crystal & space group & case & theory & theoretical bandgap energy [eV] & measured \\
\hline
Ag2BaSiS2Te2 & #5 & biaxially strained by +1.6% in the (001) plane & hybrid DFT (HSE06) & 1.75 & - \\
Al3BN2P2 & #115 & biaxially strained by +1.6% in the (001) plane & GW (G0W0@PBE) & 1.50 & - \\
rock-salt gallium nitride & - & - & HISS & 2.69 & GaN (hexagonal, P63mc): band gap 3.44 eV (298 K) \\
Bi6Ga5In & #156 & biaxially strained by -3% in the (0001) plane & DFT-LDA & 0.00 & - \\
Al2GaBSb4 & #160 & - & r2SCAN+SOC & 0.00 & - \\
ZnMg2N2 & #139 & uniaxial strain ε = -1% along [100] & PBE0-1/3 & 2.51 & - \\
Ti3TaSi4 & #6 & - & HSEsol & 0.00 & - \\
cristobalite-type germanium dioxide & #92 & - & hybrid DFT (HSE06) & 5.55 & GeO2 (rutile, P42/mnm): band gap 4.68 eV (10 K, optical absorption) \\
PtNbSi & #186 & in the unit cell of HfPtSi & HSE12 & 0.00 & - \\
CaCu2GeTe4 & #121 & -2.4% (100) biaxial strain, out-of-plane dimension fixed & DFT (PBEsol) & 0.46 & - \\
Sc4GaN5 & I4/m & - & HISS+SOC & 2.16 & - \\
Li2Ba2ZrS5 & C2/m & - & DD-r2SCANH & 2.45 & - \\
PtAuMoTa & #47 & in the unit cell of TaMoRhPt & hybrid DFT (HSE06) & 0.00 & - \\
barium metatantalate (BaTa2O6) & #12 & - & DD-RSH-CAM & 7.30 & BaTa2O6 (orthorhombic): band gap 4.1 eV \\
ZrHf3O8 & #121 & - & hybrid DFT (HSE06) & 6.15 & - \\
TiAgRbF6 & #149 & in the unit cell of KAgTiF6 & DFT (r2SCAN) & 2.88 & - \\
Ge3C & #164 & - & DFT (PBEsol) & 0.00 & - \\
B3N2As & I-4m2 & +0.75% uniaxial strain along [110] & hybrid DFT (HSE06) & 1.78 & - \\
potassium fluoroselenite (KSeO2F) & #11 & uniaxial strain ε = +1.6% along [100] & MN15 & 7.19 & - \\
ZnPS3 & #148 & - & DD-RSH-CAM & 3.83 & ZnPS3 (C2/m): optical gap 3.4 eV \\
PtSnS2Se2 & #12 & uniaxial strain ε = -1.6% along [001] & HSE06+D3(BJ) & 0.98 & - \\
Ti4WC5 & #87 & - & HSE12s & 0.00 & - \\
AlGaCdSe3Te & #1 & in the unit cell of CdInAlSe3Te & evGW0@r2SCAN & 2.79 & - \\
NaK3Se2 & #115 & in the unit cell of K3NaTe2 & hybrid DFT (HSE06) & 2.45 & - \\